DFT results

According to DD-RSH-CAM, β-barium hexafluorozirconate has a computed bandgap energy of 12.56 eV.
According to HSE, orthorhombic Ir5Re (space group Cmmm, #65) has a density of electronic states g(E) within roughly 0.2 eV on either side of the Fermi level of 0.571 states/eV per atom, a G_Hill of 254.8 GPa, a Young's modulus E in the Hill approximation of 629.7 GPa, an isotropic Poisson ratio (VRH) of 0.236, a speed of sound (longitudinal, polycrystalline) of 5.711 km/s and a transverse wave speed cT in a polycrystalline solid of 3.358 km/s.
At the optPBE-vdW level, rhombohedral ScRbK2I6 (space group R3, #146) shows a computed minimum direct band gap of 2.642 eV.
At the GGA-PBEsol level, tetragonal Ga2Ni3W (space group P4/mmm, #123) (remark: without LO-TO splitting) shows a highest Γ-point phonon frequency of 242 cm⁻¹.
At the r²SCAN level, tetragonal CuCaSi3 (space group I4mm, #107) shows a ρ × λ parallel to the c axis of 53.13 10⁻¹⁶ Ω m².
At the rev-vdW-DF2 level, orthorhombic Zr2BC (space group Amm2, #38) shows a density of electronic states g(E) within roughly 0.2 eV on either side of the Fermi level of 0.462 states/eV per atom and a mean Fermi velocity ⟨vF⟩ of 4.023 10⁵ m/s.
According to r²SCAN, MnIr3 (space group P2/m) has a mass per unit volume of 18.64 g cm⁻³, a ⟨dNN⟩ of 2.700 Å, a lattice parameter a of 4.661 Å, a lattice parameter b of 2.729 Å, a c-axis length of 4.676 Å and an angle β between the conventional lattice vectors a and c of 108.9 degrees.
According to r²SCAN, La2Ba2S3OCl2 (space group Pm) has a heat of formation of -2.57 eV per atom.
According to MACE-MPA-0 (machine-learned potential), orthorhombic Nb2Ta2AsN3 (space group Pmm2, #25) (+1.6% biaxial strain in the (001) plane) (remark: doubtful: it relaxed to a cell whose proportions differ from the given one's by over 8%; without LO-TO splitting) has a highest Γ-point phonon frequency of 450 cm⁻¹.
As measured, unstrained GaCo4Y (alloy, P6/mmm) has an ordered moment of 0.9 μB (for Co, 293 K, neutron powder diffraction). According to rMS-RPBEl, cubic GaCo4Y (space group F-43m, #216) (-1% uniaxial strain along [001]) has a density of electronic states g(E) within roughly 0.2 eV on either side of the Fermi level of 1.105 states/eV per atom, a spin polarisation in the vicinity of the Fermi level of -49.12 %, a max. atomic spin moment ms of 1.257 μB, a strain energy of 0.055 meV atom⁻¹ and a uniaxial stress σ (positive in tension) of -0.068 GPa.
According to GGA-PBEsol, β-molybdenum monoboride (space group Cmcm, #63) (+1% biaxial strain in the (010) plane) has a density of electronic states g(E) within roughly 0.2 eV on either side of the Fermi level of 0.447 states/eV per atom, a mean Fermi velocity ⟨vF⟩ of 5.811 10⁵ m/s, a strain energy of 3.734 meV atom⁻¹ and a mean in-plane stress (negative in compression) of 5.710 GPa.
At the r²SCAN level, vanadium dioxide(R) (+1% uniaxial strain along [110]) shows a lowest zone-centre optic mode frequency (negative when imaginary) of -283.6 cm⁻¹.